First-principles data

| Formula | Symmetry | Case | Theory | Remark | Result | measured |
|---|---|---|---|---|---|---|
| tetragonal bismuth molybdenum oxide Bi2MoO6 | I-42m | - | rMS-RPBEl | - | mean electron mass 0.73 m_e | - |
| monoclinic C12H12S4 | P21/c | at 6 GPa | DFT (LDA) | - | volume 7.8 Å³/atom | C12H12S4 (P21/c) at ambient pressure: volume 10.66 Å³/atom (296 K, diffraction) |
| cubic intermetallic CaMg | Pm-3m | - | HSE12s+SOC | - | density of states within about 0.2 eV of the Fermi level 0.769 states/eV per atom; mean Fermi velocity 6.673 10⁵ m/s; shear modulus (Hill average) 15.18 GPa; Young's modulus (Hill average) 37.86 GPa; elastic constant C11 33.50 GPa; elastic constant C12 20.67 GPa | - |
| orthorhombic titanium aluminum oxide TiAlO3 | Pnma | -1.5% uniaxial strain along [010] | DFT (r2SCAN) | - | longest distance from Ti to its first shell of neighbours 2.299 Å; mean transverse strain 0.424 % | - |
| orthorhombic intermetallic Cu3AuMg6 | Amm2 | - | DFT (PBEsol) | - | volume 17.0 Å³/atom | - |
| Ti2PdNiSi4 | Pm | - | DFT (r2SCAN) | - | theoretical band gap 0.00 eV | - |
| cubic SiC2N4 | Pn-3m | +2% biaxial strain in the (001) plane | HSE06+BSE | - | binding energy of the lowest direct exciton 2.028 eV; energy of the lowest bright exciton 4.259 eV; refractive index at 589 nm with excitons 1.734 | - |
| monoclinic C8H4N2Se2 | P21/c | at 0.5 GPa | r2SCAN+D3(BJ)-ATM | - | theoretical smallest direct gap 2.920 eV | - |
| V2NbCu3 | P4/mmm | - | TM | - | density of states within about 0.2 eV of the Fermi level 1.016 states/eV per atom | - |
| monoclinic Pd4Te3SeCl8 | Cm | - | MACE-MPA-0+D3(BJ) (machine-learned potential) | without LO-TO splitting | top optical phonon 261 cm-1 | - |
| Fe2P-type Pt2Ge | - | - | MACE-MPA-0 (machine-learned potential) | - | shear modulus (Hill average) 27.81 GPa; Young's modulus (Hill average) 79.61 GPa; elastic constant C11 233.6 GPa; elastic constant C12 191.8 GPa; elastic constant C13 175.7 GPa; elastic constant C33 203.7 GPa | - |
| HgZn4S4Te | Imm2 | - | DFT (PBEsol) | - | volume 21.9 Å³/atom | - |
| Mo2CrRuN4 | P3m1 | P3m1 order with 4% unlike pairs | DFT (PBEsol) | - | energy of formation -0.33 eV/atom | - |
| rhombohedral gadolinium scandium phosphide GdScP2 | R-3m | - | MACE-MPA-0 (machine-learned potential) | - | energy of formation -1.54 eV/atom | - |
| Fe5AlSi4 | P4/mmm | - | PET-OMat-S (machine-learned potential) | - | energy of formation -0.49 eV/atom | - |
| trigonal tellurium | - | - | DFT (LDA) | - | lowest optical phonon at the zone centre (negative if imaginary) 78.01 cm⁻¹ | - |
| tetragonal manganese cobalt germanide MnCoGe | I4mm | - | DFT (PBEsol) | doubtful | bulk modulus 164 GPa | - |
| tetragonal Ag4Y3SbO4S4 | I4mm | - | DFT (PBEsol) | - | energy of formation -1.69 eV/atom | - |
| triclinic C12H4P2Se2 | P-1 | - | r2SCAN+rVV10 | - | energy of formation 0.40 eV/atom | - |
| orthorhombic cobalt nickel indium antimonide CoNiInSb | Pmma | - | DFT (PBEsol) | - | lattice constant a 4.986 Å; lattice constant b 3.949 Å; lattice constant c 6.796 Å; density 8.792 g/cm³; mean distance to the nearest neighbour 2.531 Å; shortest distance from Ni to its first shell of neighbours 2.493 Å | - |
| Pt2Ag5Au5 | Pmmm | - | DFT (PBEsol) | - | volume 16.5 Å³/atom | - |
| rocksalt magnesium selenide | Fm-3m | at 2 GPa | DFT (PBEsol) | - | hole mass (harmonic mean over directions) 0.348 m_e | - |
| rhombohedral Al3B4N6As | R3m | -0.8% biaxial strain in the (0001) plane | DFT (r2SCAN) | - | density of states within about 0.4 eV of the Fermi level 0.054 states/eV per atom; energy relative to the unstrained cell 1.898 meV/atom; mean in-plane stress, positive in tension -3.711 GPa | - |
| monoclinic magnesium silver aluminum selenide MgAgAlSe3 | Cm | Cm order with 57% unlike pairs | hybrid DFT (HSE06) | - | theoretical band gap 1.23 eV | - |
| 4H-Ag | P63/mmc | -2% uniaxial strain along [11-20] | MEAM (force field) | - | energy relative to the unstrained cell 2.312 meV/atom; uniaxial stress, positive in tension -2.316 GPa | - |
| Zr2MnIn | P4/mmm | at 7.5 GPa | PBEsol+SOC | - | density of states within about 0.2 eV of the Fermi level 0.919 states/eV per atom; largest spin moment on one atom 2.922 μB; largest orbital moment on one atom, in size 0.012 μB | - |
| cubic BaGeBr6 | Fm-3m | - | AM05 | - | theoretical smallest direct gap 0.712 eV | - |
| Ni5CoCu4Bi2 | Cm | - | DFT (PBEsol) | - | energy of formation 0.17 eV/atom | - |
| U3Si | I4/mmm | started as Fmmm | DFT (r2SCAN) | - | volume 18.9 Å³/atom | U3Si (Pm-3m): volume 20.52 Å³/atom (diffraction) |
| hexagonal intermetallic ZnNi5 | P6/mmm | - | DFT (LDA) | - | density of states within about 0.2 eV of the Fermi level 1.463 states/eV per atom; spin polarisation near the Fermi level -1.12 %; largest spin moment on one atom 0.025 μB | - |
| tetragonal Rb2SCl4 | I4/mmm | - | DFT (PBEsol) | - | theoretical smallest direct gap 2.305 eV | - |
| Cu4SiGeTe6 | Cm | -0.8% biaxial strain in the (100) plane | DFT (r2SCAN) | - | density of states within about 0.4 eV of the Fermi level 0.202 states/eV per atom; energy relative to the unstrained cell 1.178 meV/atom; mean in-plane stress, positive in tension -0.939 GPa | - |